## cubic Ni2TiIn (Fm-3m)
BEEF-vdW, with its ensemble's spread results
formation enthalpy: -0.33 eV per atom
experiment: formation enthalpy -114 kJ/mol, or -0.295 eV per atom (by high-temperature direct reaction calorimetry)

## rock salt CaSe
HSEsol results
volume per atom: 25.4 Å^3/atom

## Ti3AlC2 MAX phase
LAK results
lattice parameter a: 3.084 Å
c: 18.735 Å
experiment: a = 3.079, c = 18.589 Å (polycrystal, Rietveld refinement)

## orthorhombic Mn3B4 (Immm)
optB86b-vdW results
volume per atom: 7.9 Å^3/atom
experiment: volume 8.24 Å³/atom (diffraction)

## orthorhombic PbBr2
r²SCAN0 results
formation enthalpy: -1.10 eV per atom
experiment: formation enthalpy -278.7 kJ/mol (orthorhombic, 298 K)

## rhombohedral Ni3S2 (R32)
LAK results
volume per atom: 14.0 Å^3/atom
experiment: volume 13.60 Å³/atom (diffraction)

## tetragonal SeO2 (P42/mbc)
PBE+D3 results
calculated direct gap Eg^dir: 3.77 eV

## monoclinic Tl2SnS3 (C2/m)
LAK results
formation enthalpy: -0.56 eV per atom